With GFN1-xTB (tight binding), we obtain for rhombohedral Al$_{2}$PAs in R3m (remark: without LO-TO splitting) a highest optical phonon frequency at Γ of 393 cm^-1.

Calculations on rhombohedral Bi2Se3 in R-3m with optB88-vdW yield an atomic volume of 30.4 Å^3/atom. In experiments on Bi2Se3 (R-3m), the volume is 28.38 Å³/atom (diffraction).

With DFT-PBEsol, we obtain for hexagonal BaPt$_{5}$ in P6/mmm (-0.5% (11$\bar{2}$0) biaxial strain) an atomic volume of 18.9 Å^3/atom.

With DFT-PBE, we obtain for orthorhombic HfMoCo$_{2}$Si$_{2}$ in Pmn2$_{1}$ (lattice fixed to that of TiMoCo$_{2}$Si$_{2}$) an average distance from each atom to its closest neighbor of 2.358 angstrom and an average nearest-neighbor distance at the 11-coordinate Hf site of 2.711 angstrom.

With DFT (LDA), we obtain for tetragonal ZrNbO$_{4}$ in P$\bar{4}$m2 an atomic volume of 10.3 Å^3/atom.

Calculations on tetragonal Pb$_{2}$FeNbO$_{6}$ in P4/mmm with CHGNet 0.3.0 (machine-learned potential) (remark: not the ground state) yield an atomic volume of 13.3 Å^3/atom.

With PET-MAD-S 1.6 (machine-learned potential), we obtain for monoclinic Ga$_{6}$SbPSe$_{4}$ in C2/m an atomic volume of 20.2 Å^3/atom.

Calculations on orthorhombic Nb$_{2}$MnNi$_{6}$As$_{4}$ in Pmn2$_{1}$ with DFT-PBE yield a maximum atom-resolved spin moment of 2.590 μB.

Calculations on orthorhombic ScPb$_{2}$TaO$_{6}$ in Pmm2 (under uniaxial strain of +2% in the [001] direction, other dimensions fixed) with MACE-MPA-0 (machine-learned potential) yield a strain energy of 1.511 meV per atom and a σ (uniaxial, tension positive) of 1.579 GPa.

With DFT-PBE, we obtain for monoclinic Ti$_{4}$Pt$_{3}$PdSi$_{8}$ in Pm a density ρ of 7.268 g cm⁻³, an average distance from each atom to its closest neighbor of 2.479 angstrom, a lattice parameter along the a axis of 5.906 angstrom, a b lattice parameter of 3.647 angstrom, a lattice parameter c of 11.78 angstrom and a lattice angle β of the conventional cell of 93.74 deg.

With DFT-PBEsol, we obtain for cubic MoAg$_{6}$ in Fm$\bar{3}$m (remark: doubtful) a magnetization M of 0.58 μB per atom.

With PW91, we obtain for AlB2-type ZrB$_{2}$ in P6/mmm (-3.6% (0001) biaxial strain) an atomic volume of 9.8 Å^3/atom. In experiments on unstrained ZrB2 (P6/mmm), the volume is 10.18 Å³/atom (diffraction).

Calculations on tetragonal BaMgBiCl in P4/nmm with DFT-PBE yield a mean density of states in a window of roughly ±0.2 eV centred on E$_{F}$ of 0.266 states/eV per atom.

Calculations on tetragonal Fe$_{5}$Co$_{3}$Pt$_{2}$ in P4/mmm (-2% (001) biaxial strain) with DFT-PBEsol yield a lattice parameter along the a axis of 2.675 angstrom, a lattice parameter c of 16.48 angstrom, a density ρ of 11.91 g cm⁻³, an average distance from each atom to its closest neighbor of 2.482 angstrom, a minimum first-shell distance around Fe of 2.378 angstrom and a distance from iron to the furthest atom in its first coordination sphere of 3.017 angstrom.

Calculations on tetragonal FeCoNi$_{6}$ in P4/mmm with DFT-PBE (remark: doubtful: it includes the strain energy of another functional's geometry) yield an enthalpy of formation of -0.01 eV/atom.

With DFT-PBEsol, we obtain for orthorhombic PdAuSn$_{8}$ in C222 (+1.6% uniaxial deformation along [010]) a distance from palladium to the furthest atom in its first coordination sphere of 2.795 angstrom and an average lateral strain of -0.659 %.

With HSE06@PBE, we obtain for orthorhombic WMo$_{3}$S$_{6}$Se$_{2}$ in Pmm2 (+2.4% shear, axes [100] and [001]) a calculated direct band gap of 1.768 eV.

Calculations on AgO in P42/mmc with DFT-PBE yield a mean density of states in a window of roughly ±0.2 eV centred on E$_{F}$ of 0.439 states/eV per atom and a ⟨v$_{F}$⟩ of 3.573 10⁵ m/s.

Calculations on tetragonal MgO in P4/mmm with DFT (LDA) yield a highest Γ-point phonon frequency of the simulation cell of 679.6 cm^-1.

Calculations on trigonal AgInAsCl in P3m1 (-2% (0001) biaxial strain) with r²SCAN+rVV10 yield a strain energy of 5.975 meV per atom and an average in-plane normal stress (+ tensile, − compressive) of -1.746 GPa.

With GW (G0W0@PBE), we obtain for A-type Y$_{2}$O$_{3}$ a calculated direct band gap of 6.028 eV. As measured, Y2O3 (bixbyite, Ia-3) has a band gap of 5.5 eV.

Calculations on rhombohedral Li$_{4}$TaBiV$_{2}$O$_{12}$ in R3 (+2.4% (0001) biaxial strain) with DFT-PBEsol yield a relative change in the (0001) interplanar spacing of -1.219 %.

With PW91, we obtain for trigonal TiS$_{2}$ in P$\bar{3}$m1 (+1.5% (0001) biaxial strain) (remark: doubtful) a mean density of states in a window of roughly ±0.2 eV centred on E$_{F}$ of 0.155 states/eV per atom.

With DFT-PBE, we obtain for rhombohedral La$_{2}$Au$_{4}$AgPb in R$\bar{3}$m (-3% (10$\bar{1}$0) biaxial strain) a lattice parameter along the a axis of 5.312 angstrom, a lattice parameter c of 24.48 angstrom, a density ρ of 12.03 g cm⁻³, an average distance from each atom to its closest neighbor of 2.990 angstrom, a minimum first-shell distance around Ag of 2.931 angstrom and a distance from silver to the furthest atom in its first coordination sphere of 3.545 angstrom.